Simulation summary

| Crystal | Symmetry | Functional | Remark | Result | experiment |
|---|---|---|---|---|---|
| tin(II) bromide iodide (SnIBr) | P3m1, trigonal | HSE06 | - | theoretical least direct gap 2.58 eV; theoretical band gap with spin-orbit coupling 2.41 eV; theoretical least direct gap with spin-orbit coupling 2.41 eV | - |
| Na6AuBr8 | I4/mmm, tetragonal | HSE06 | - | theoretical least direct gap 1.48 eV; theoretical band gap with spin-orbit coupling 1.44 eV | - |
| InPO4·H2O | P-1, triclinic | HSE06 | - | theoretical least direct gap 5.68 eV; theoretical band gap with spin-orbit coupling 5.54 eV | - |
| Dy-211 (BaDy2CuO5) | - | HSE06 | 4f levels left out | theoretical least direct gap 3.75 eV | - |
| PbSnPoSe | R3m, rhombohedral | HSE06 | - | theoretical least direct gap 0.27 eV; theoretical band gap with spin-orbit coupling 0.00 eV | - |
| FrNb3O8 | Cmcm, orthorhombic | r2SCAN | - | theoretical least direct gap 3.25 eV; theoretical band gap with spin-orbit coupling 3.00 eV; theoretical least direct gap with spin-orbit coupling 3.22 eV | - |
| La3ZnAlS7 | P63, hexagonal | HSE06 | - | theoretical least direct gap 3.53 eV; theoretical band gap with spin-orbit coupling 3.27 eV | - |
| MgGaVO4 | Imma, orthorhombic | HSE06 | - | theoretical least direct gap 3.28 eV | - |
| PbOs(PO4)2 | C2/m | HSE06 | - | theoretical least direct gap 2.06 eV | - |
| SrCaZn2As3 | C2/m, monoclinic | HSE06 | - | theoretical least direct gap 0.87 eV; theoretical band gap with spin-orbit coupling 0.81 eV | - |
| perovskite TbRhO3 | - | HSE06 | 4f levels left out | theoretical least direct gap 2.58 eV | - |
| cobalt triantimonide (CoSb3) | Im-3, cubic | HSE06 | - | theoretical least direct gap 0.79 eV; theoretical band gap with spin-orbit coupling 0.62 eV; theoretical least direct gap with spin-orbit coupling 0.75 eV | band gap = 0.23 eV (skutterudite), band gap = 0.04 eV (from Shubnikov-de Haas data, p-type) |
| KTbHgBr6 | P-31c, trigonal | r2SCAN+rVV10 | 4f levels left out | theoretical least direct gap 2.74 eV; theoretical band gap with spin-orbit coupling 2.65 eV; theoretical least direct gap with spin-orbit coupling 2.65 eV | - |
| RbP7 | Pbcm, orthorhombic | HSE06 | - | theoretical least direct gap 1.91 eV; theoretical band gap with spin-orbit coupling 1.90 eV | - |
| Na3BiCl6 | R-3 | HSE06 | - | theoretical least direct gap 5.17 eV; theoretical band gap with spin-orbit coupling 3.83 eV; theoretical least direct gap with spin-orbit coupling 4.02 eV | - |
| RbMn5S8 | P1, triclinic | r2SCAN | - | theoretical least direct gap 0.40 eV | - |
| Rb3PrAc2Se6 | C2/m, monoclinic | HSE06 | 4f levels left out | theoretical least direct gap 3.17 eV | - |
| TlCu2MoCl8 | P-1 | HSE06 | - | theoretical least direct gap 0.87 eV | - |
| Rb2NaCaCl5 | Cmcm, orthorhombic | r2SCAN+rVV10 | - | theoretical least direct gap 5.39 eV | - |
| CsLu(BH4)4 | I41/a, tetragonal | HSE06 | - | theoretical least direct gap 7.67 eV; theoretical band gap with spin-orbit coupling 7.57 eV | - |
| Ni2Ti3V(PO4)6 | P1 | r2SCAN+U | - | theoretical least direct gap 0.70 eV | - |
| C17H8Br2F4O2 | P-1, triclinic | HSE06 | - | theoretical least direct gap 2.48 eV; theoretical band gap with spin-orbit coupling 2.47 eV | - |
| Ba2SrWO6 | C2/m, monoclinic | HSE06 | - | theoretical least direct gap 4.45 eV; theoretical band gap with spin-orbit coupling 4.30 eV; theoretical least direct gap with spin-orbit coupling 4.43 eV | - |
| Rb3Pm2AcSe6 | C2/m | HSE06 | 4f levels left out | theoretical least direct gap 3.20 eV; theoretical band gap with spin-orbit coupling 2.72 eV; theoretical least direct gap with spin-orbit coupling 3.13 eV | - |
| TaSeO5 | P1 | HSE06 | - | theoretical least direct gap 4.93 eV; theoretical band gap with spin-orbit coupling 4.68 eV; theoretical least direct gap with spin-orbit coupling 4.86 eV | - |
| Rb2SnCl6 | Fm-3m | HSE06 | - | theoretical least direct gap 3.80 eV; theoretical band gap with spin-orbit coupling 3.77 eV; theoretical least direct gap with spin-orbit coupling 3.77 eV | optical gap = 4.42 eV (powder, diffuse reflectance) |
| CdTh(PO4)2 | P-1 | r2SCAN | - | theoretical least direct gap 4.92 eV; theoretical band gap with spin-orbit coupling 4.81 eV | - |
| BaIn2O4 | P21/m | GW (G₀W₀@r2SCAN) | - | theoretical least direct gap 4.20 eV; quasiparticle weight at valence top 0.76; quasiparticle weight at conduction bottom 0.83; theoretical band gap with spin-orbit coupling 4.09 eV; theoretical least direct gap with spin-orbit coupling 4.20 eV | BaIn2O4 (monoclinic, P21/c): band gap = 2.8 eV (powder, diffuse reflectance) |
| LiIn3As2Se2 | P-4m2 | HSE06 | - | theoretical least direct gap 1.15 eV; theoretical band gap with spin-orbit coupling 1.05 eV | - |
| potassium hexabromoselenate (K2SeBr6) | Fm-3m, cubic | r2SCAN+rVV10 | - | theoretical least direct gap 2.19 eV | - |
| barium metatantalate (BaTa2O6) | P4/mmm, tetragonal | HSE06 | - | theoretical least direct gap 4.01 eV; theoretical band gap with spin-orbit coupling 3.61 eV; theoretical least direct gap with spin-orbit coupling 3.87 eV | BaTa2O6 (orthorhombic): band gap = 4.1 eV; BaTa2O6 (tetragonal, P4/mbm): band gap = 3.8 eV |
| Sr2SnS3F2 | Pnma, orthorhombic | HSE06 | - | theoretical least direct gap 3.21 eV; theoretical band gap with spin-orbit coupling 3.18 eV; theoretical least direct gap with spin-orbit coupling 3.18 eV | Sr2SnS3F2 (orthorhombic): band gap = 3.06 eV |